First-principles data

## antiperovskite lithium oxide bromide in Pm-3m, No. 221
evGW0 results
calculated band-gap energy: 7.4 eV

## Rh2La2Li in P4/mbm, No. 127
DFT-r2SCAN results
calculated band-gap energy: 0.0 eV

## AuCuCs2S2 in C2/m, No. 12
DFT-HSE06 results
calculated band-gap energy: 2.6 eV

## delafossite AgAlO2 in R-3m
DFT-HSE06 results
calculated band-gap energy: 2.8 eV
experiment: band gap 3.2 eV (3-layer polytype, powder, diffuse reflectance)